First-principles data

With r2SCAN meta-GGA, we obtain for α-Ga2O3 a formation enthalpy of -2.07 eV per atom. Measurements on Ga2O3 (monoclinic, C2/m) find a formation enthalpy of -1089.1 kJ/mol, or -2.2576 eV/atom (298 K). With DFT (PBE), we obtain for Y3Sc3FePd2 (P-62m) a volume of 22.4 Å³/atom. Calculations on LiPt2Se3 (R-3m) with r2SCAN meta-GGA yield a volume of 22.2 Å³/atom. Calculations on tetragonal F4PbSr (P4/mmm) with r2SCAN+rVV10 yield a crystallographic density Dx of 6.22 g/cc, an energy above the convex hull of competing phases of 5 meV/atom and a cohesive energy of 4.86 eV per atom. Calculations on CdI2-type GeI2 (spin-paired calculation) with r2SCAN+D4 yield a volume of 36.2 Å³/atom. Measurements on GeI2 (P-6m2) find a volume of 32.94 Å³/atom (diffraction). Calculations on BaCN2 (R-3m) with DFT (PBE) yield a crystallographic density Dx of 3.55 g/cc and a cohesive energy of 5.88 eV per atom. When BaCN2 (orthorhombic, Pn21a or Pnma) is measured, the density is 3.11 g/cm³ (single crystal, X-ray density, X-ray diffraction). Calculations on rhombohedral SnTe2Tl2 (R-3m) with r2SCAN+rVV10 yield a formation enthalpy of -0.30 eV per atom. Calculations on rhombohedral AsKNiO4 (R-3) with r2SCAN+rVV10 yield a formation enthalpy of -1.63 eV per atom. Calculations on rhombohedral FeK4O12Te3 (R3m) with r2SCAN meta-GGA yield a volume of 14.2 Å³/atom. Calculations on hexagonal I3P (P63) with optB86b-vdW yield a volume of 38.4 Å³/atom. Calculations on cubic Al5Nb3Ni8 (Pm-3m) with DFT (PBE) yield a bulk modulus B of 170 GPa. Calculations on monoclinic F2HgTl (C2/m) with r2SCAN+rVV10 yield a crystallographic density Dx of 9.87 g/cc, an energy above the convex hull of competing phases of 28 meV/atom and a cohesive energy of 2.82 eV per atom.